HSEsol run on Tl2SeO4 (thallium selenate) (space group #62) (remark: it relaxed far from the starting structure) finished: calculated lowest direct bandgap = 4.56 eV
B3LYP run on Ba2BiFeS5 (barium bismuth iron sulfide) (space group #62) finished: calculated lowest direct bandgap = 2.70 eV [measured: band gap 1.28 eV (orthorhombic Pnma, powder, UV-vis-NIR absorption)]
LC-ωPBE run on K3B6O10Cl (KBOC) (space group #160), at the r²SCAN equilibrium geometry finished: calculated lowest direct bandgap = 12.56 eV
r²SCANh run on Bi2O2Se (bismuth oxyselenide) (space group #139) finished: calculated lowest direct bandgap = 2.31 eV
GLLB-SC run on defect chalcopyrite cadmium indium telluride (space group #82), based on the r²SCAN-rVV10 crystal structure finished: calculated lowest direct bandgap = 1.65 eV [measured: smallest direct gap 1.25 eV (293 K, unpolarized, optical absorption)]
HSE06, corrected for spin-orbit coupling run on Na2WO4 (sodium tungstate) (space group #227) finished: calculated lowest direct bandgap = 6.70 eV
SCAN run on brucite magnesium hydroxide finished: calculated lowest direct bandgap = 5.19 eV
optB88-vdW run on Cs2CuNbSe4 (cesium copper niobium selenide) (space group #70) finished: calculated lowest direct bandgap = 1.98 eV
HSE run on bixbyite In2O3 (space group Ia-3) finished: calculated lowest direct bandgap = 2.63 eV [measured: band gap 2.6 eV]
r²SCAN0 run on LaSbS2Br2 (space group #14) finished: calculated lowest direct bandgap = 4.09 eV
GGA-PBE run on calcite-type magnesium carbonate finished: calculated lowest direct bandgap = 5.66 eV
HSE run on Cu2CoSnS4 (copper cobalt tin sulfide) (space group #121) finished: calculated lowest direct bandgap = 1.70 eV
revTPSS run on Tl6SI4 (space group #128) finished: calculated lowest direct bandgap = 1.64 eV [measured: band gap 2.1 eV]
B3LYP run on NaClO3 (space group P213) finished: calculated lowest direct bandgap = 7.81 eV
r²SCAN0 run on zinc-blende ZnSe (space group #216), at the r²SCAN equilibrium geometry finished: calculated lowest direct bandgap = 3.40 eV [measured: band gap 2.82 eV (zincblende, direct)]
HSE06+D3 run on cubic CaZrO3 (space group Pm-3m) finished: calculated lowest direct bandgap = 5.35 eV
revTPSS run on In6S7 (hexaindium heptasulfide) (space group #11) finished: calculated lowest direct bandgap = 0.23 eV [measured: band gap 0.64 eV (single crystal, electrical conductivity and Hall coefficient against temperature)]
mBJ run on Bi7O5F11 (space group #5), at the r²SCAN equilibrium geometry finished: calculated lowest direct bandgap = 5.37 eV [measured: band gap 4.05 eV (UV-vis diffuse reflectance)]
B3LYP run on Ba3P3O10Cl (space group #29) finished: calculated lowest direct bandgap = 7.17 eV
HSE06 with spin-orbit coupling run on Tl6SeI4 (thallium selenoiodide) (space group #128), based on the r²SCAN-rVV10 crystal structure finished: calculated lowest direct bandgap = 1.66 eV [measured: band gap 1.86 eV]
BLYP run on PbCuAsS3 (space group Pmn21) finished: calculated lowest direct bandgap = 0.79 eV [measured: band gap 1.33 eV (295 K)]
DFT-LDA run on β-silicon carbide finished: calculated lowest direct bandgap = 4.53 eV [measured: smallest direct gap 6.0 eV (cubic, 300 K)]
GGA-PBEsol run on rock-salt potassium hydride finished: calculated lowest direct bandgap = 3.25 eV
revPBE run on Li2CdGeS4 (space group #31) finished: calculated lowest direct bandgap = 2.27 eV [measured: optical gap 3.15 eV (powder, direct, diffuse reflectance)]
G₀W₀@PBE run on monoclinic gallium telluride, based on the r²SCAN-rVV10 crystal structure finished: calculated lowest direct bandgap = 1.69 eV [measured: band gap 1.8 eV (monoclinic, direct)]
DD-RSH-CAM with spin-orbit coupling run on Pb2Nb2O3(SeO3)4 (space group C2/c), on the r2SCAN structure finished: calculated lowest direct bandgap = 4.94 eV
r²SCAN0 run on BaMnO3 (space group P63mc), on the r2SCAN+U structure finished: calculated lowest direct bandgap = 4.92 eV
DD-RSH-CAM with spin-orbit coupling run on K4Ge(P2S6)2 (space group #15), based on the r²SCAN-rVV10 crystal structure finished: calculated lowest direct bandgap = 4.26 eV
optB88-vdW run on α-bismuth oxide (space group #14) finished: calculated lowest direct bandgap = 2.47 eV [measured: Bi2O3 (β, tetragonal, P-421c): band gap 2.58 eV]
PBE0 run on Li2In2GeSe6 (space group #9), based on the r²SCAN-rVV10 crystal structure finished: calculated lowest direct bandgap = 2.83 eV [measured: band gap 2.3 eV (powder)]
HSEsol run on phenakite-type FLiBe finished: calculated lowest direct bandgap = 10.06 eV
HSE06+D3 run on Rb2ZrF6 (rubidium hexafluorozirconate) (space group #164) finished: calculated lowest direct bandgap = 9.25 eV